β′-Ni₂TiAl by HSE06+D3 -> volume 12 Å³/atom
Pb (Fm3̄m) by rVV10 -> volume 33 Å³/atom [experimental value: volume 30.33 Å³/atom (diffraction)]
Te3 Tl2 (Cc) by r²SCAN -> volume 36 Å³/atom [experimental value: volume 32.91 Å³/atom (diffraction)]
Ba1 Fe1 O10 Si4 (P4/ncc) by PBE0 -> volume 14 Å³/atom [experimental value: volume 14.19 Å³/atom (diffraction)]
rhombohedral Cs₄PbBr₆ by vdW-DF-cx -> volume 42 Å³/atom [experimental value: volume 42.74 Å³/atom (293 K, diffraction)]
B20 FeSi by GGA-PBEsol -> volume 11 Å³/atom
B2 LuPd by r²SCAN -> volume 20 Å³/atom [experimental value: volume 20.04 Å³/atom (diffraction)]
B2 YAu by PET-OMATPES (a learned potential that was trained on r2SCAN), at its own relaxed structure and not DFT's -> volume 23 Å³/atom [experimental value: volume 22.54 Å³/atom (diffraction)]
L21 Pd₂HfAl by HSE06 -> volume 16 Å³/atom
monoclinic Ba₂TiO₄ by HSEsol -> volume 17 Å³/atom [experimental value: volume 17.65 Å³/atom (diffraction)]
Nb₂CAs MAX phase by BEEF-vdW -> volume 14 Å³/atom
BeAlSiO4(OH) (P21/c), on the r2SCAN structure by AFQMC (remark: in a supercell of 36 atoms, carried to the infinite crystal by the RPA) -> volume 9 Å³/atom [experimental value: volume 8.67 Å³/atom (diffraction)]
spinel FeCr₂S₄ (Fd3̄m) by HSE06+D3 (remark: D3 may have made this false) -> volume 18 Å³/atom [experimental value: volume 17.85 Å³/atom (diffraction)]
Ag1 Nb1 O3 (Pbcm) by HSE06 -> volume 12 Å³/atom [experimental value: volume 12.15 Å³/atom (292 K, diffraction)]
pyrite-type MnSe₂ (Pa3̄) by r2SCAN0 -> volume 22 Å³/atom [experimental value: volume 22.02 Å³/atom (diffraction)]
Tl6SI4 (P4/mnc) by LDA -> volume 33 Å³/atom [experimental value: volume 36.69 Å³/atom (293 K, diffraction)]